AgBiOSe (P4/nmm): theory against experiment

Band gap: measured: 0.95 eV (powder, diffuse reflectance); 0.96 eV (powder, optical characterization) | calculated: N12 0.38 eV; r2SCANh 1.23 eV; r2SCAN+rVV10 0.74 eV; vdW-DF-cx 0.38 eV; WC+SOC 0.20 eV; TASK 1.23 eV; rVV10 0.38 eV; mBJ 1.13 eV; HSE06 1.13 eV; PBEsol 0.33 eV; MN12-SX 1.18 eV; HSEsol+SOC 0.73 eV; LDA 0.21 eV; r2SCAN 0.75 eV